Task: estimate the PBEsol result for Pd3Cd3Sb2 (Pm).
Answer: energy of formation -0.26 eV/atom

Q: What does r2SCAN give for Ba2ZrSnO6 (P4/mmm) (remark: doubtful: it includes the strain energy of another functional's geometry)?
A: The energy of formation is -3.10 eV/atom.

Task: estimate the LDA result for Zr4Mo2CN (P-3m1) (remark: doubtful: it includes the strain energy of another functional's geometry).
Answer: energy of formation -0.51 eV/atom

Q: What does PBEsol give for RhSb3 (Im-3) (remark: doubtful: it includes the strain energy of another functional's geometry)?
A: The energy of formation is -0.40 eV/atom.
As measured, it has a formation enthalpy of -140 kJ/mol (give or take 0.022, by direct synthesis calorimetry).